DFT results

r²SCAN predicts that Co on the Li site in tetragonal CsLiHgSe₂ (I4̄m2, no. 119) (1 in 5) has an a-axis length of 4.473 Å, a c of 14.76 Å, a mean distance between the dopant and its 4 nearest neighbours of 2.507 Å and a volume change per atom of 2.467 %.
r²SCAN gives Sc substituting for Mg in CaMgRuH6 (F-43m) (1 in 8) an a-axis length of 6.909 Å, a mean distance between the dopant and its 12 nearest neighbours of 2.363 Å and a volume change per atom of 0.165 %.
r²SCAN predicts that Sr3RuFe2O9 (P-3m1) has an a-axis length of 5.493 Å and a c of 6.744 Å.
r²SCAN predicts that trigonal SrRu₂O₆ (P3̄1m, no. 162) has an a-axis length of 5.258 Å, a c of 5.107 Å, a volumetric mass density of 5.239 g/cm^3, an average nearest-neighbor distance ⟨dNN⟩ of 1.996 Å and a minimum interatomic distance of 1.929 Å. Experiment gives it a = 5.201, c = 5.23 Å (293 K, X-ray powder diffraction).
GGA-PBEsol predicts that HfFe4Al8 (I4/mmm) has an a-axis length of 8.491 Å and a c of 4.922 Å.
r²SCAN gives Bi substituting for Se in SrLaAsSe (R3m) (1 in 7) an a-axis length of 4.456 Å, a c of 21.72 Å, a mean distance between the dopant and its 6 nearest neighbours of 3.288 Å and a volume change per atom of 1.698 %.
r²SCAN predicts that Y on the Ba site in orthorhombic BaTiO₃ (1 in 8) has an a-axis length of 3.979 Å, a b lattice parameter of 5.629 Å, a c of 5.659 Å, a mean distance between the dopant and its 12 nearest neighbours of 2.752 Å and a volume change per atom of -2.657 %.
r²SCAN+D3(BJ) predicts that Nb4MoS10 (R3m) has an a-axis length of 3.302 Å and a c of 90.69 Å.
r²SCAN gives Ti4GaC2S (P-6m2) an a-axis length of 3.136 Å and a c of 12.27 Å.
r²SCAN gives triclinic InGa₆P₇ (P1, no. 1) an a-axis length of 5.516 Å, a b lattice parameter of 6.750 Å and a c of 8.721 Å.
HSE predicts that triclinic NbGa₅Se₉ (P1, no. 1) (far pair) has an a-axis length of 8.893 Å, a b lattice parameter of 8.872 Å, a c of 11.06 Å and a minimum distance between the two niobium atoms of 6.712 Å.
r²SCAN gives Ge on the In site in tetragonal InGaAl₂Sb₄ (P4̄2m, no. 111) (1 in 6) an a-axis length of 7.814 Å, a c of 3.183 Å, a mean distance between the dopant and its 6 nearest neighbours of 2.917 Å and a volume change per atom of -0.541 %.
r²SCAN gives Ga substituting for Ge in Zr3CuAl3Ge2 (P-62m) (1 in 6) an a-axis length of 6.801 Å, a c of 3.832 Å, a mean distance between the dopant and its 9 nearest neighbours of 2.768 Å and a volume change per atom of 0.138 %.
r²SCAN gives rhombohedral Li₄BaBi₂ (R3̄m, no. 166) an a-axis length of 4.872 Å, a c of 26.80 Å, a volumetric mass density of 5.273 g/cm^3, an average nearest-neighbor distance ⟨dNN⟩ of 2.969 Å and a minimum interatomic distance of 2.832 Å.
r²SCAN predicts that MnPd10 (C2/m) has an a-axis length of 14.10 Å, a b lattice parameter of 3.902 Å, a c of 6.188 Å, a volumetric mass density of 11.32 g/cm^3, an average nearest-neighbor distance ⟨dNN⟩ of 2.739 Å and a β (conventional cell) of 105.2 °.
r²SCAN predicts that Cu on the Hg site (site 2 of 2) in trigonal MgCdHgS₃ (P3m1, no. 156) (1 in 6) has an a-axis length of 4.086 Å, a c of 20.02 Å, a mean distance between the dopant and its 4 nearest neighbours of 2.300 Å and a volume change per atom of -2.253 %.